Computed values

r2SCAN+U run on HfMnO3 [R-3] finished: maximum zone-center phonon frequency without the nonanalytic correction = 656 1/cm, relative contribution of the strongest band to the total infrared intensity = 38 %, integrated molar absorption coefficient of the strongest IR line = 1644 km/mol per formula unit, ΣI_IR/V (all modes) = 71.31 km/mol per Å³, wavenumber of the most intense infrared absorption band = 279 1/cm
r2SCAN+U run on Ba2CuWO6 [I4/mmm] finished: maximum zone-center phonon frequency without the nonanalytic correction = 827 1/cm, relative contribution of the strongest band to the total infrared intensity = 29 %, integrated molar absorption coefficient of the strongest IR line = 3182 km/mol per formula unit, ΣI_IR/V (all modes) = 81.29 km/mol per Å³; vs experiment: Ba2CuWO6 (I4/m): highest zone-centre phonon = 836.5 cm⁻¹ (polycrystal, 295 K, Raman)
r2SCAN run on Mg9Y [Cmmm] finished: maximum zone-center phonon frequency without the nonanalytic correction = 252 1/cm, min. optical phonon freq. = 113 1/cm, vibrational frequency of yttrium moving in phase with its own copies = 133 1/cm
r2SCAN+rVV10 run on bismuth indate [R3c] finished: maximum zone-center phonon frequency without the nonanalytic correction = 626 1/cm, wavenumber of the most intense infrared absorption band = 234 1/cm, relative contribution of the strongest band to the total infrared intensity = 35 %, integrated molar absorption coefficient of the strongest IR line = 1668 km/mol per formula unit, ΣI_IR/V (all modes) = 66.77 km/mol per Å³